When FeNiBi2O8 [Imm2] is calculated with PBE+U, the cell length a is 6.801 Å, the b is 6.861 Å and the c-axis length is 6.451 Å.
We ran PBE+U on Eu3Pd3Bi4 [I-43d] and found that its cell length a is 10.36 Å.
When CdSnO2 [P4/nmm] (at 0.5 gigapascals) is calculated with r2SCAN+D3(BJ), the cell length a is 4.004 Å, the c-axis length is 7.837 Å, the crystal density is 6.955 g/cm3, the average distance from each atom to its closest neighbor is 2.222 Å, the shortest Cd–neighbor distance in the first coordination shell is 2.206 Å and the maximum distance from Cd to its first-shell neighbors is 2.206 Å.
We ran PBE+D3(BJ) on BiVC2 [P3m1] and found that its cell length a is 3.465 Å, its c-axis length is 11.79 Å, its crystal density is 7.692 g/cm3 and its average distance from each atom to its closest neighbor is 2.102 Å.
When Sc2TiBiO6 [R3] is calculated with PBEsol, the cell length a is 5.454 Å, the c-axis length is 14.33 Å, the crystal density is 5.974 g/cm3, the average distance from each atom to its closest neighbor is 2.038 Å, the shortest Bi–neighbor distance in the first coordination shell is 2.289 Å and the maximum distance from Bi to its first-shell neighbors is 2.289 Å.
When Sr2SnTiO6 [P4/mmm] (at 12 gigapascals) is calculated with PBEsol, the cell length a is 5.510 Å, the c-axis length is 3.911 Å, the crystal density is 6.123 g/cm3, the average distance from each atom to its closest neighbor is 2.087 Å and the average of the 6 shortest interatomic distances from the Sn site is 1.983 Å.
When ordered Hf0.5Zr0.5O2 [Pc] (-0.5% isotropic strain within the (010) plane) is calculated with r2SCAN, the cell length a is 5.108 Å, the b is 5.225 Å, the c-axis length is 5.286 Å, the crystal density is 7.963 g/cm3, the average distance from each atom to its closest neighbor is 2.081 Å and the shortest Zr–neighbor distance in the first coordination shell is 2.054 Å.
We ran PBE on GaBNP [P3m1] (at 5 gigapascals) and found that its cell length a is 3.175 Å, its c-axis length is 5.345 Å, its crystal density is 4.467 g/cm3, its average distance from each atom to its closest neighbor is 1.772 Å, its shortest B–neighbor distance in the first coordination shell is 1.575 Å and its maximum distance from B to its first-shell neighbors is 1.575 Å.
Measurements on unstrained Cr2GaC (P63/mmc) find a = 2.884, c = 12.605 Å (powder XRD) and a density of 6.81 g/cm³ (theoretical density from lattice parameters). We ran PBEsol on Cr2GaC MAX phase [P6_3/mmc] (+1.5% strain applied along the [1-100] axis) and found that its cell length a is 2.869 Å, its c-axis length is 12.32 Å, its crystal density is 7.081 g/cm3, its average distance from each atom to its closest neighbor is 2.115 Å, its shortest C–neighbor distance in the first coordination shell is 1.947 Å and its maximum distance from C to its first-shell neighbors is 1.961 Å.
When La2Pd2ZnSn [Pc] is calculated with PBEsol, the cell length a is 5.946 Å, the b is 5.868 Å, the c-axis length is 8.602 Å, the crystal density is 8.189 g/cm3, the average distance from each atom to its closest neighbor is 2.713 Å and the conventional unit cell angle β is 114.3 degrees.
We ran PBEsol on Ba2CeMoO6 [P4/mmm] and found that its cell length a is 4.221 Å, its c-axis length is 8.566 Å, its crystal density is 6.600 g/cm3 and its average distance from each atom to its closest neighbor is 2.221 Å.
When MoSTe [R3m] (at 4 gigapascals) is calculated with PBE+D3(BJ), the cell length a is 3.284 Å, the c-axis length is 18.30 Å, the crystal density is 7.448 g/cm3, the average distance from each atom to its closest neighbor is 2.499 Å, the shortest S–neighbor distance in the first coordination shell is 2.398 Å and the maximum distance from S to its first-shell neighbors is 2.398 Å.
When NaVO3 (C2/c) is measured, a = 10.543, b = 9.458, c = 5.876 Å (powder XRD, on the paper's own axes). When unstrained NaVO3 (α, monoclinic, C2/c) is measured, the density is 2.91 g/cm³ (single crystal, calculated from measured cell, X-ray density). When α-NaVO3 (-1% isotropic strain within the (001) plane) is calculated with PBE, the cell length a is 10.72 Å, the b is 9.690 Å, the c-axis length is 5.984 Å, the crystal density is 2.770 g/cm3, the average distance from each atom to its closest neighbor is 1.829 Å and the shortest Na–neighbor distance in the first coordination shell is 2.351 Å.
When SnGe2C [P3m1] is calculated with rev-vdW-DF2, the cell length a is 3.201 Å, the c-axis length is 8.724 Å, the crystal density is 5.918 g/cm3 and the average distance from each atom to its closest neighbor is 2.182 Å.
We ran PBE on NbTiSiGe [Pmmm] (at 10 gigapascals) and found that its cell length a is 3.574 Å, its b is 3.758 Å, its c-axis length is 4.462 Å, its crystal density is 6.691 g/cm3, its average distance from each atom to its closest neighbor is 2.593 Å and its shortest Ti–neighbor distance in the first coordination shell is 2.593 Å.
When Nb2CN [Pmc2_1] (at 4.5 gigapascals) is calculated with r2SCAN, the cell length a is 3.271 Å, the b is 5.600 Å, the c-axis length is 5.819 Å, the crystal density is 6.600 g/cm3 and the average distance from each atom to its closest neighbor is 2.026 Å.
In experiments on CsPbI3 (Pnma), a = 10.455, b = 4.801, c = 17.773 Å (powder X-ray diffraction, on the paper's own axes). We ran PBEsol on delta-CsPbI3 [Pnma] and found that its cell length a is 10.43 Å, its b is 4.764 Å, its c-axis length is 17.65 Å, its crystal density is 5.461 g/cm3 and its average distance from each atom to its closest neighbor is 3.293 Å.
When ZrTi2VSi4 [Pmm2] is calculated with PBEsol, the cell length a is 3.582 Å, the b is 7.341 Å, the c-axis length is 4.560 Å, the crystal density is 4.850 g/cm3, the average distance from each atom to its closest neighbor is 2.555 Å and the shortest Zr–neighbor distance in the first coordination shell is 2.707 Å.
When ordered Ga0.5Al0.5P0.25As0.75 [Cm] (+2% strain applied along the [100] axis) is calculated with PBEsol, the cell length a is 13.43 Å, the b is 3.964 Å, the c-axis length is 6.843 Å, the crystal density is 4.165 g/cm3, the average distance from each atom to its closest neighbor is 2.418 Å and the shortest P–neighbor distance in the first coordination shell is 2.384 Å.
We ran PBEsol on Sn2CO6 [C2] (remark: doubtful) and found that its cell length a is 7.715 Å and its b is 4.628 Å.
We ran PBEsol on Mg4Zn3O7 [R3m] (+0.5% isotropic strain within the (0001) plane) and found that its cell length a is 3.015 Å, its c-axis length is 51.12 Å, its crystal density is 5.018 g/cm3, its average distance from each atom to its closest neighbor is 2.117 Å, its shortest O–neighbor distance in the first coordination shell is 2.103 Å and its maximum distance from O to its first-shell neighbors is 2.144 Å.
We ran PBEsol on In2GaP3 [Imm2] (-1.6% strain applied along the [010] axis) and found that its cell length a is 4.044 Å, its b is 11.95 Å, its c-axis length is 5.790 Å, its crystal density is 4.655 g/cm3, its average distance from each atom to its closest neighbor is 2.414 Å and its shortest In–neighbor distance in the first coordination shell is 2.527 Å.
In experiments on TaNO (baddeleyite (monoclinic), P21/c), a = 4.967, b = 5.035, c = 5.183 Å (300 K, powder XRD, on the paper's own axes). We ran LDA on β-TaNO (+1.6% isotropic strain within the (010) plane) and found that its cell length a is 5.008 Å, its b is 4.947 Å, its c-axis length is 5.233 Å, its crystal density is 10.97 g/cm3, its average distance from each atom to its closest neighbor is 2.015 Å and its shortest N–neighbor distance in the first coordination shell is 2.046 Å.
We ran PBEsol on ordered Si2.5Ge0.5C2 [R3m] (at 5 gigapascals) (remark: doubtful: the cell's symmetry or starting geometry may have kept it from a lower structure) and found that its cell length a is 3.011 Å, its c-axis length is 45.55 Å, its crystal density is 3.636 g/cm3, its average distance from each atom to its closest neighbor is 1.916 Å, its shortest C–neighbor distance in the first coordination shell is 1.851 Å and its maximum distance from C to its first-shell neighbors is 1.880 Å.